Calculated properties

crystal; symmetry; system; method; remark; result; experiment
anatase TiO2; -; (001)-plane biaxial strain: -1%; DFT-PBEsol; -; "unit cell dimension a 3.736 Å; c 9.718 Å; ρ 3.912 g/cm³; average nearest-neighbor distance ⟨d_NN⟩ 1.917 Å; shortest center-to-vertex distance in the Ti coordination polyhedron 1.917 Å; maximum first-shell bond length around titanium 1.996 Å"; unstrained TiO2 (anatase, I41/amd): a = 3.78, c = 9.51 Å (300 K), density = 3.9 g/cm³
FeNi5; Cmmm; +4.5% uniaxial strain along [001]; EAM (force field); -; "elastic strain energy 8.194 meV per atom; uniaxial stress (tension positive) 5.485 GPa"; -
rhombohedral Ga2Sr3O6; R-3c; -; DFT-PBEsol; -; static dielectric constant 13.6; -
tetragonal SnAlLiSe4; I-4; -; r2SCAN0; -; "strong optical absorption onset E_onset at 10 μm⁻¹ 3.960 eV; reflectivity R(λ = 589 nm) 16.21 %; n(589 nm) 2.348; extinction coefficient at 589 nm 0.000; n(193 nm) 2.904; extinction coefficient at 193 nm 1.224"; -
orthorhombic Mo5NbTi; Fmm2; -; DFT (r2SCAN); -; "unit cell dimension a 3.170 Å; b lattice parameter 4.521 Å; c 31.44 Å; ρ 9.149 g/cm³; average nearest-neighbor distance ⟨d_NN⟩ 2.715 Å; shortest center-to-vertex distance in the Ti coordination polyhedron 2.726 Å"; -
Cd2SnS3; C2/c; -; MACE-MPA-0 (machine-learned potential); -; "transverse wave speed c_T in a polycrystalline solid 2.150 km s⁻¹; θ_D^el 254.8 K"; -
monoclinic ZnOsSr2O6; C2/m; -; DFT (r2SCAN); -; "ρ 7.027 g/cm³; average nearest-neighbor distance ⟨d_NN⟩ 2.063 Å; unit cell dimension a 9.689 Å; b lattice parameter 5.584 Å; c 5.655 Å; β (conventional cell) 125.5 degrees"; -
U2NiHgSn2; P-6m2; -; hybrid DFT (HSE06); -; magnetization M 1.13 Bohr magnetons per atom; -
tetragonal Al3Ni4Ta; P4/mmm; -; WC; -; density of states within about 0.2 eV of the Fermi energy 0.643 states/eV per atom; -
monoclinic GePtS3Se; Pm; -; SCAN+rVV10; -; cell volume per atom 20.1 A^3/atom; -
monoclinic ordered Sr0.5Ca0.5Sb2O4; Cm; -; SCAN+rVV10; doubtful: it includes the strain energy of another functional's geometry; enthalpy of formation -2.09 eV atom⁻¹; -
cubic Mo5Zr3; Im-3m; -; DFT (r2SCAN); -; cell volume per atom 17.7 A^3/atom; -
rhombohedral Hg2PdMg4; R-3m; -; DFT-PBEsol; -; cell volume per atom 20.0 A^3/atom; -
orthorhombic Pd5Co3Ti; Imm2; -; SevenNet-l3i5 (machine-learned potential); -; enthalpy of formation -0.20 eV atom⁻¹; -
rhombohedral VSi4C5; R3m; -; MACE-MPA-0 (machine-learned potential); -; bulk modulus B_0 200 GPa; -
NaLiV2Se3S; C2/m; +1.5% biaxial strain in the (001) plane; hybrid DFT (HSE06); -; cell volume per atom 17.3 A^3/atom; -